AlIn2NaTe4 (I222) | r²SCAN+rVV10 | lowest optical phonon frequency at Γ: 26 cm-1 | highest optical phonon frequency for q → 0 including the nonanalytic term: 321 cm-1 | mean polar phonon frequency: 31 cm-1
In2Pt (Fm-3m) | r²SCAN | resistivity ρ at 300 K: 5.8 μΩ cm
CuTe2I (P21/c) | HSE06+D3 | V/N: 28.9 Å3/atom; vs experiment: volume = 30.99 Å³/atom (diffraction)
Au2CdRb2 (Immm) | GGA-PBEsol | ρ_el-ph (T = 300 K, lowest-resistivity direction): 10.21 μΩ cm | ratio of the resistivity along the least conductive direction to that along the most conductive: 4.61 | resistivity due to phonon scattering at 77 K, calculated with Ziman's formula: 3.53 μΩ cm | temperature coefficient of the phonon-limited resistivity at 300 K: 0.34 % per K | Drude relaxation time at 300 K: 14.1 fs | plasma frequency (PBEsol): 4.78 eV
paraelectric antimony sulfoiodide | r²SCAN+D4 | theoretical energy gap: 1.92 eV; vs experiment: band gap = 1.89 eV (paraelectric orthorhombic Pnma, single crystal, 300 K, optical absorption spectroscopy)
HgK4Sb2 (R-3m) | HSE | V/N: 45.2 Å3/atom
Cl4NaZr (P-1) | HSE06+D3 | formation energy: -2.00 eV/atom
Al2Li6Sn (P-3m1) | r²SCAN | formation energy: -0.30 eV/atom
AlGaPt2Ta2 (R3m) | HSE | formation energy: -0.79 eV/atom
Li2MnO3 (Immm) | r²SCAN+U | formation energy: -2.13 eV/atom; vs experiment: Li2MnO3 (C2/m): formation enthalpy = -1230 kJ/mol (powder, quoted experimental value)
HgI4Li2 (Pm) | r²SCAN | magnetic moment per atom: 0.00 μB per atom
post-perovskite calcium titanate (Cmcm) | HSE | theoretical lowest direct bandgap: 3.82 eV | calculated density: 4.14 g cm⁻³ | decomposition energy ΔE_d (compound minus competing phases): 79 meV per atom; vs experiment: CaTiO3 (Pnma): density = 4.02 g/cm³ (ceramic, fired body); CaTiO3 (orthorhombic perovskite, Pnma): smallest direct gap = 3.5 eV (Gamma-Gamma, approximate)
Li2SiTe4Zn (I-42m) | HSE | theoretical energy gap: 1.83 eV
BiCl5Hg2 (Pmc21) | r²SCAN | theoretical energy gap: 2.76 eV
PbTiGeO5 (P1) | r²SCAN | V/N: 12.8 Å3/atom
rubidium tantalate (Amm2) | r²SCAN | formation energy: -2.82 eV/atom
AgK2NbO4 (Amm2) | HSE | theoretical energy gap: 3.11 eV
CaY2Te3 (P63/mmc) | r²SCAN+rVV10 | calculated density: 5.56 g cm⁻³ | decomposition energy ΔE_d (compound minus competing phases): 25 meV per atom | E_coh per atom: 4.74 eV/atom | DOS at the Fermi level: 0.31 per eV per atom
Be2CLaPt2 (I4/mmm) | GGA-PBEsol | formation energy: -0.55 eV/atom
Ba2Ge3Te (Cmcm) | r²SCAN+rVV10 | V/N: 31.0 Å3/atom
Cu2Li3O6Sb (C2/m) | harmonic phonons (r²SCAN, with PBEsol's Born charges) | r2SCAN-calculated lowest optical vibrational frequency at Γ (minus sign for imaginary modes): 61 cm-1 | r2SCAN maximum zone-center phonon frequency without the nonanalytic correction: 666 cm-1 | lowest wavenumber of the cell-doubling phonons calculated with r2SCAN (negative if imaginary): -29 cm-1 | largest imaginary phonon frequency (r2SCAN, given as negative, 0 if none): -29 cm-1 | maximum phonon wavenumber at the r2SCAN level: 695 cm-1
GeSe4SnSr (Ama2) | G₀W₀@r²SCAN (with r²SCAN's spin-orbit coupling added) | smallest direct bandgap in single-shot GW (G₀W₀) with spin–orbit effects: 2.26 eV | theoretical direct QP gap minus fundamental QP gap (G_0W_0, SOC included): 0.12 eV
CrHP2 (R-3m) | r²SCAN, of the electrons alone, at long wavelengths | linear birefringence: 2.221 | refractive index: 4.308
As2Pt2Sr (I4/mmm) | r²SCAN+rVV10 | calculated density: 10.30 g cm⁻³ | E_coh per atom: 4.80 eV/atom | DOS at the Fermi level: 0.381 per eV per atom
Zr2PtGa2 (P4/mbm) | r²SCAN | flat-surface absorptance averaged over the solar spectrum: 49 % | Q_LSP (−ε′/ε″) at 633 nm: 0.00 | reflectivity at 633 nm: 48 % | luminous transmittance in daylight (10 nm film): 20 %
LuN6ScW2 (C2/c) | HSE | theoretical lowest direct bandgap: 3.35 eV | theoretical band gap in the presence of spin-orbit coupling: 3.09 eV
KO4SrTa (P4/nmm) | r²SCAN+rVV10 | calculated density: 5.97 g cm⁻³ | E_coh per atom: 6.28 eV/atom
SrRh2P2 (I4/mmm) | r²SCAN | flat-surface absorptance averaged over the solar spectrum: 50 % | Q_LSP (−ε′/ε″) at 532 nm: 0.00 | reflectivity at 532 nm: 36 % | luminous transmittance in daylight (10 nm film): 41 % | reflectance difference between polarizations at 532 nm: 10 points
GeLaSc (I4/mmm) | r²SCAN | formation energy: -0.83 eV/atom
Br3I3Na2Sn2 (R3) | HSE | theoretical lowest direct bandgap: 2.33 eV
Ac2Ga5Hg2In (P-4m2) | r²SCAN | magnetic moment per atom: 0.00 μB per atom
Al2Mg6Si (P-62m) | r²SCAN | formation energy: 0.00 eV/atom